DFT results

| crystal | space group | system | measured | method | cell volume per atom [Å³/atom] |
|---|---|---|---|---|---|
| CuRh2O4 | Fd-3m | at 3 GPa | CuRh2O4 (I41/amd) at ambient pressure: volume 10.76 Å³/atom (295 K, diffraction) | PBEsol | 10.7 |